SrCaO2 (#164)
functional: HSE06
mean atomic volume: 15.3 Å³/atom

VAg3 (#194)
functional: PBEsol
mean atomic volume: 16.4 Å³/atom

Al2Ga2N3As (#156)
functional: PET-OMat-S (machine-learned potential)
mean atomic volume: 13.7 Å³/atom

C8H8N18O8 (#2)
functional: r²SCAN+D4
mean atomic volume: 10.1 Å³/atom
expt.: volume = 10.31 Å³/atom (85 K, diffraction)